Computed values

According to revTPSS, O_N in HfTiCN [R3m] (25% O substitution) has a N(E) within ~0.4 eV of E_F of 0.309 states/eV per atom. At the r²SCAN level, V_Li[0] (4-fold site) in LiH2N [C2] (32-atom cell, chemical potentials of the pure elements) (remark: doubtful: it includes the strain energy of another functional's geometry) shows an E_form of 4.0 eV. At the r²SCAN+rVV10 level, PbSn3Te4 [Pm-3m] shows a heat of formation of -0.3 eV atom⁻¹. At the r²SCAN level, Au_Mg in Al3Mg2La [P6/mmm] (sublattice concentration 1/12) (remark: doubtful: it includes the strain energy of another functional's geometry) shows a ΔE_sub of -1.4 eV. At the PBE0@PBE level, CO2 [P3121] shows a calculated maximum gap around the Fermi energy of 9.334 eV and a calculated E_LUMO − E_HOMO of 9.334 eV. At the GGA-PBEsol level, a (111)-oriented surface of Cu3Au-type MnNi3 (6.1 Å thick film) shows a specific surface energy of 2.4 J/m². According to GGA-PBE, the (100) surface of TaNbP2 [Imm2] (8.3 Å film) has a mean nearest-neighbor separation of 2.492 angstrom, a film thickness (nucleus to nucleus) of 6.727 angstrom and a shortest interatomic distance d_min of 2.461 angstrom. At the GGA-PBEsol level, Ti4V4Mn4FeCo3 [I4mm] shows a N(E) within ~0.4 eV of E_F of 0.787 states/eV per atom, a spin polarisation in the vicinity of the Fermi level of 16.39 %, a highest spin moment of any atom of 0.537 Bohr magnetons and an excess enthalpy over a mechanical mixture of P4mm TiVMnFe and P4mm TiVMnCo of 1.362 meV per atom. At the PET-MAD-S 1.6 (machine-learned potential) level, MoK2O4 [C2/m] shows a mean atomic volume of 18 Å3/atom. Experimentally, it has a volume of 18.21 Å³/atom (diffraction). According to GGA-PBE, Co substituting for Fe in marcasite FeTe2 [Pnnm] (25% Co) (remark: doubtful) has a lattice parameter a of 5.288 angstrom, a unit cell dimension b of 6.259 angstrom, a lattice parameter c of 3.901 angstrom, an avg. dopant–NN distance (6 neighbors) of 2.585 angstrom and a ΔV_atom/V_atom of 0.926 %. According to HSE, a (110)-oriented surface of zinc-blende CdTe [F-43m] (11.7 Å thick film) has an E_vac − E_CBM of 3.8 eV. Measurements on CdTe (F-43m) find an electron affinity of 4.28 eV (p-type). According to HSE06@PBE, AlSb [F-43m] has a calculated direct gap E_g,dir of 2.164 eV. Measurements on it find a smallest direct gap of 2.2 eV (zincblende, 300 K).